Calculated properties

[rVV10] Ca3GeO5 (#215): atomic volume = 14.8 Å^3/atom
[PET-OMat-S (machine-learned potential)] AuSr4Zn (#123): atomic volume = 39.8 Å^3/atom
[r²SCAN] NiPdSi2 (#26): atomic volume = 13.3 Å^3/atom
[GGA-PBEsol] Ga3LaSc2 (#123), +0.8% biaxial strain parallel to (001): atomic volume = 20.6 Å^3/atom
[EAM (force field)] WAg3 (Pmmm): atomic volume = 17.3 Å^3/atom
[BEEF-vdW] WRuSi2 (P-6m2): atomic volume = 14.6 Å^3/atom
[LDA] MgPb2S4Sn (#10), ε_[100] = -1.2%, uniaxial: atomic volume = 22.5 Å^3/atom
[r2SCAN+SOC] Ga3Nb (#139): atomic volume = 15.7 Å^3/atom [measured: volume 15.65 Å³/atom (293 K, diffraction)]
[MACE-MPA-0 (machine-learned potential)] B4Ba2CoIr2Rh (#21): atomic volume = 17.8 Å^3/atom
[GGA-PBEsol] tetragonal scheelite BiO4V (#88), +1% biaxial strain parallel to (001): atomic volume = 12.7 Å^3/atom [measured: unstrained BiO4V (Pbcn): volume 13.51 Å³/atom (diffraction)]
[LDA] N6Nb5Ta (#189): atomic volume = 10.3 Å^3/atom
[GGA-PBEsol] Au2GeMgS4 (#82): atomic volume = 21.5 Å^3/atom